Computed values

orthorhombic BiSbSe₃ (space group Pnma) / PBE+D3(BJ) / maximum first-shell Sb–neighbour separation r_max 3.048 Å
monoclinic WCoNi₂Si₈ (tungsten cobalt nickel silicide) (space group P2/m) / DFT-PBE / calculated band gap 0.00 eV
orthorhombic GeSi₂O₆ (space group C222), under biaxial strain of +1.2% in the (100) plane / DFT-PBEsol (remark: doubtful) / hole eff. mass (directional harmonic avg.) 2.700 m0
Al2PAs (space group Cm) / PET-OMat-S (machine-learned potential) / Hill-averaged shear modulus GH 42.76 GPa / Hill-averaged Young's modulus 107.5 GPa
tetragonal DyBi₂O₄Cl (space group P4/mmm) / DFT-PBEsol / maximum atom-resolved spin moment 4.904 μ_B
tetragonal Al₅As₄Sb (space group I4̄m2), under biaxial strain of +0.5% in the (001) plane / DFT-PBEsol / frequency of the lowest Γ-point optical mode (negative values denote imaginary frequencies) 57.41 1/cm
GaAlAsSb (space group P3m1), +0.8% uniaxial strain along [0001] / PET-OMAD-S (machine-learned potential) / cell volume per atom 25.7 A^3/atom
In2GaAlSb4 (space group P-4m2) / PET-OMat-S+D3(BJ) (machine-learned potential) / frequency of the lowest Γ-point optical mode (negative values denote imaginary frequencies) 35.31 1/cm
hexagonal RbPb₂AsBr₂ (space group P6̄m2) / rev-vdW-DF2 / enthalpy of formation -0.97 eV per atom
K4ZnPAs (space group R3m) / DFT-PBEsol / enthalpy of formation -0.40 eV per atom
SrSi2 (space group P4132), +2.25% biaxial strain in the (001) plane / DFT-r2SCAN / elastic strain energy 6.141 meV atom⁻¹ / mean in-plane stress σ∥ (positive = tensile) 1.877 GPa
rhombohedral PbNi₃SnS₂ (lead nickel tin sulfide) (space group R3̄m), under biaxial strain of -1.2% in the (0001) plane / RPBE / cell volume per atom 18.3 A^3/atom
monoclinic MgFe₃Ge₂O₈ (space group C2/m) / DFT-r2SCAN / calculated gap between occupied and unoccupied bands at the sampled k-points (may overestimate the band gap, reported as 0 below 0.1 eV) 0.22 eV
rocksalt BaS / DFT-PBE / cell volume per atom 33.4 A^3/atom; vs measured: volume = 32.58 Å³/atom (diffraction)
monoclinic GaAlO₃ (gallium aluminum oxide) (space group Cm), uniaxially strained by -0.8% along [001] / DFT-PBEsol / elastic strain energy 0.503 meV atom⁻¹ / σ (uniaxial, tension positive) -1.967 GPa
monoclinic intermetallic In₂CuSn (space group C2/m), at 2 gigapascals / DFT-PBE / average DOS within approximately ±0.2 eV of the Fermi level 0.381 states/eV per atom / mean magnitude of the group velocity on the Fermi surface 11.26 10⁵ m/s